## IrRh$_{2}$Pt (I-4m2, tetragonal)
DFT-PBEsol results
volume: 14.0 Å³ per atom

## Zr$_{3}$N$_{2}$O$_{3}$ (Cmcm, orthorhombic)
SevenNet-l3i5 (machine-learned potential) results
volume: 14.8 Å³ per atom

## SiGeS2Se2 (P-3m1)
DFT (LDA) results
calculated band gap: 0.00 eV

## Co$_{3}$RuPd$_{4}$Si$_{4}$ (I-42m, tetragonal)
AM05 results
remark: doubtful: it includes the strain energy of another functional's geometry
formation energy: -0.55 eV per atom

## Al$_{2}$TeSe$_{4}$ (I4/m, tetragonal), uniaxial [110] strain of -1%
G0W0+BSE results
refractive index at 589 nm with excitons: 3.104

## Al2NP (Pmn21), on the lattice of Ga2NP
HISS results
calculated smallest direct gap: 1.540 eV

## ZrWMoN2 (Cc)
DFT-PBEsol results
formation energy: -0.80 eV per atom

## Y$_{2}$In (P6$_{3}$/mmc, hexagonal), uniaxial [1-100] strain of -1.2%
DFT-PBEsol results
lowest optical phonon at the zone centre (negative if imaginary): 63.63 cm⁻¹

## 4H-silver (P6$_{3}$/mmc, hexagonal), uniaxial [11-20] strain of -1.2%
EAM (force field) results
lowest optical phonon at the zone centre (negative if imaginary): 52.52 cm⁻¹

## Ca2CdI5Br (Cm)
SevenNet-l3i5+D3(BJ) (machine-learned potential) results
formation energy: -1.63 eV per atom

## HfPdCuIn (F-43m, cubic), +4.5% equibiaxial strain in (110), other strain components zero
DFT (r2SCAN) results
lowest optical phonon at the zone centre (negative if imaginary): 66.60 cm⁻¹

## delafossite ScCuO2 (R-3m), +1.5% biaxial strain in the (11-20) plane, other dimensions held
DFT-PBEsol results
calculated band gap: 2.16 eV
experimental value: unstrained ScCuO2 (3-layer polytype, R-3m): optical gap 3.88 eV (powder, UV-vis absorption spectra)

## Heusler GdPd$_{2}$In, ε$_{biax}$ = +1% in the (001) plane
PET-OMat-S (machine-learned potential) results
remark: without LO-TO splitting
highest zone-center phonon: 131 cm⁻¹

## CaLa$_{2}$HfO$_{6}$ (R3, rhombohedral)
DFT (r2SCAN) results
remark: without LO-TO splitting
highest zone-center phonon: 667 cm⁻¹

## WNi$_{4}$ (I4/m, tetragonal), uniaxial [100] strain of -1%
DFT-PBEsol results
density of states within about 0.2 eV of the Fermi level: 0.934 states/eV per atom
energy relative to the unstrained cell: 0.728 meV/atom
uniaxial stress, positive in tension: -1.967 GPa

## CsHTe (P2$_{1}$/m, monoclinic)
DFT (r2SCAN) results
static dielectric constant: 5.6

## Li$_{2}$NbSbO$_{6}$ (R-3, rhombohedral)
r2SCANh results
calculated band gap: 4.32 eV

## SrPd$_{2}$P$_{2}$ (P4/mmm, tetragonal)
hybrid DFT (HSE06) results
volume: 17.8 Å³ per atom
experimental value: SrPd2P2 (I4/mmm): volume 17.48 Å³/atom (diffraction)

## Sc$_{2}$AsTe (P6$_{3}$/mmc, hexagonal), ε$_{biax}$ = -1% in the (0001) plane
r2SCAN+D3(BJ)-ATM results
density of states within about 0.2 eV of the Fermi level: 0.508 states/eV per atom
energy relative to the unstrained cell: 2.012 meV/atom
mean in-plane stress, positive in tension: -1.484 GPa

## HfGe (Fm-3m, cubic)
DFT (r2SCAN) results
remark: doubtful: two programs disagree under PBEsol
electron-phonon coupling constant λ: 0.218

## D022 VNi3 (I4/mmm)
DFT-PBEsol results
resistivity from phonons at 300 K (in the basal plane): 14.12 μΩ cm
resistivity from phonons at 300 K (along c): 13.49 μΩ cm
electron-phonon coupling constant λ: 0.189
electrons' mean free path at 300 K: 9.278 nm

## Nb$_{6}$PtAl (Pm-3, cubic)
DFT (r2SCAN) results
formation energy: -0.36 eV per atom

## ordered Ta$_{3}$Te$_{1.5}$S$_{0.5}$ (Amm2, orthorhombic)
vdW-DF3-opt2 results
density of states within about 0.4 eV of the Fermi level: 0.558 states/eV per atom
energy of mixing from Ta3Te2 and Ta3S2 in the I4/mmm structure: 7.884 meV/atom

## In$_{4}$SnO$_{8}$ (C2/m, monoclinic)
hybrid DFT (HSE06) results
calculated smallest direct gap: 2.751 eV